DD-r²SCANH run on Ba2CN2Cl2 (No. 12), lattice fixed to that of Eu2CN2Cl2 finished: theoretical band gap E_g = 6.15 eV
r²SCAN-L run on rutile TaO2 (P42/mnm) finished: theoretical band gap E_g = 0.00 eV [observed: TaO2 (P42/mnm): band gap 0.3 eV (film, spectroscopic ellipsometry)]
HSE06 run on ScBi3Ru2O9 (No. 12), at 20 GPa finished: theoretical band gap E_g = 0.00 eV
HSE06 run on RhInCu2 (No. 25) finished: theoretical band gap E_g = 0.00 eV
PBEsol run on LaBiAl2O6 (Imm2) finished: theoretical band gap E_g = 2.89 eV
evGW0@r²SCAN run on hafnium silicate (No. 216), +1.2% strain applied along the [110] axis finished: theoretical band gap E_g = 7.42 eV [observed: unstrained HfSiO4 (amorphous): band gap 6.0 eV]
BEEF-vdW run on InGa6P4Sb3 (No. 8) finished: theoretical band gap E_g = 0.00 eV
r²SCAN+D3(BJ)-ATM run on C5H6N2O4 (P-1) finished: theoretical band gap E_g = 3.58 eV
TASK run on indium monoselenide (No. 58) finished: theoretical band gap E_g = 1.07 eV [observed: InSe (γ): band gap 1.25 eV (direct, bulk)]
WC run on KAuCl4 (P21/c), +2.4% uniaxial strain along [010], other dimensions held finished: theoretical band gap E_g = 1.21 eV
HSE06+D3 run on phosphoric acid (No. 8), at 2 GPa finished: theoretical band gap E_g = 7.96 eV
v2-sregTM run on MnAlB (No. 12), under biaxial strain of +3.6% in the (001) plane (remark: doubtful: the gap is so narrow that the bands may be crossed or inverted) finished: theoretical band gap E_g = 0.02 eV
HSE06+D3 run on tin disulfide (No. 166), uniaxial [1-100] strain of +2.4%, laterally clamped finished: theoretical band gap E_g = 2.10 eV [observed: unstrained SnS2 (P-3m1): band gap 2.29 eV (300 K, piezoreflectance)]
LDA run on LuIBr (No. 11) finished: theoretical band gap E_g = 0.00 eV
r²SCAN+rVV10 run on vanadium disulfide (No. 166) (remark: not the ground state; doubtful) finished: theoretical band gap E_g = 0.00 eV
r2SCAN run on TaNb2W5 (No. 65) finished: theoretical band gap E_g = 0.00 eV
HSE06+D3(BJ) run on Sn3S2Te4 (No. 156), uniaxial [11-20] strain of +4.5%, laterally clamped finished: theoretical band gap E_g = 0.00 eV
HSEsol run on TaTi2S2Se4 (No. 8), under biaxial strain of -1.5% in the (001) plane finished: theoretical band gap E_g = 0.00 eV
DD-r²SCANH run on Sr2ZrTiO6 (P4/mmm), on the lattice of Ba2ZrTiO6 finished: theoretical band gap E_g = 3.63 eV
PBE0 run on SrCu3InSe4 (No. 40), lattice fixed to that of SrCu3InS4 finished: theoretical band gap E_g = 2.53 eV
r2SCAN run on Ti3Mo5 (No. 55) finished: theoretical band gap E_g = 0.00 eV
r2SCAN run on La4Ir3Ge (Pmm2), at 6 GPa finished: theoretical band gap E_g = 0.00 eV
PBEsol+SOC run on YNi4Ga2Al (No. 166) finished: theoretical band gap E_g = 0.00 eV
HSE06 run on ferrous pyrophosphate (No. 14) finished: theoretical band gap E_g = 3.59 eV
rev-vdW-DF2 run on PdSiS2Te (C2/m) finished: theoretical band gap E_g = 0.83 eV
MS1 run on LaHfSbO6 (P312) finished: theoretical band gap E_g = 3.89 eV
HSE06+D3(BJ) run on C5H7N11O6 (No. 2) (remark: doubtful: the cell isn't fully relaxed) finished: theoretical band gap E_g = 3.14 eV
GW (G0W0 from r²SCAN) run on ordered Ge0.2Si0.8C (No. 156), lattice fixed to that of SnSi4C5 finished: theoretical band gap E_g = 2.63 eV
r2SCAN run on Fe4Pt3Ni (No. 47) finished: theoretical band gap E_g = 0.00 eV
B1WC run on ordered LuSc1.5Ga0.5N3 (No. 6) finished: theoretical band gap E_g = 1.20 eV
evGW0@r²SCAN run on InAl4N2P3 (R3m), +2% biaxial strain in the (0001) plane, other dimensions held finished: theoretical band gap E_g = 0.94 eV
HSE06 run on ordered Hg0.4Cd0.6Te (No. 160) finished: theoretical band gap E_g = 0.68 eV